formula  symmetry  experiment  method  computed band gap [eV]
Cs2GaLuO4  P1  -  DFT (r2SCAN)  2.56
lead(II) tungstate  I4_1/amd  PbWO4 (I41/a): optical gap = 4.3 eV (exciton peak from polarized reflectivity)  hybrid DFT (HSE06)  4.78
STe2Zn3  Cmc2_1  -  r2SCANh  2.64
Ba6CoO18Sc2Ta3  P-3m1  -  hybrid DFT (HSE06)  4.06
AsHgPSe2W  P3m1  -  DD-RSH-CAM with spin-orbit coupling  1.00
BaS4Sn3  R3  -  G0W0 with spin-orbit coupling  2.35
Li2GeS3  Cmc21  -  G0W0 with spin-orbit coupling  4.29
ReOs2GaGe4  P-4n2  -  hybrid DFT (HSE06)  1.50
AgGaTe4Zn2  I-42m  -  hybrid DFT (HSE06)  1.66
MgGa2SiAs4  I-42m  -  HSEsol  1.57
CaTiSiO5  C2/c  -  HSE06+D3  4.82
As2S2Se  C2/c  As2S2Se (amorphous): optical gap = 2.1 eV  DD-r2SCANH with spin-orbit coupling  2.47
HfTiO4  P21  HfTiO4 (orthorhombic, Pbcn): optical gap = 3.42 eV (film, as deposited, indirect allowed transition, XPS Hf:Ti 0.48:0.52, optical absorption)  DFT (r2SCAN)  3.10
Ag2BiGaO12Te2Zn2  I4_1/acd  -  DFT (r2SCAN)  1.43
Ni2Si2U  I4/mmm  band gap = 0 eV (ThCr2Si2 type, a metal, no gap)  DFT (r2SCAN)  0.00
As3InTe6  Cm  -  HSEsol  0.53
orpiment (As2S3)  P21/c  band gap = 2.7 eV (monoclinic alpha (orpiment), optical absorption)  hybrid DFT (HSE06)  2.72
N-Nb2O5  C2/m  Nb2O5 (phase not stated): band gap = 3.4 eV (n-type)  hybrid DFT (HSE06)  3.19
Ag2CsMn6Te8Tl  Pmc2_1  -  hybrid DFT (HSE06)  1.97
silver indium diselenide  Pmc2_1  AgInSe2 (chalcopyrite, I-42d): band gap = 1.24 eV (direct)  DD-RSH-CAM with spin-orbit coupling  1.13
Bi3LaSr3  Cc  -  hybrid DFT (HSE06)  0.96
BiFTe  P4/nmm  -  hybrid DFT (HSE06)  0.79
La3Re5O22  R-3  -  r2SCAN0  3.00
Ga4N4OZn  Imm2  -  hybrid DFT (HSE06)  1.71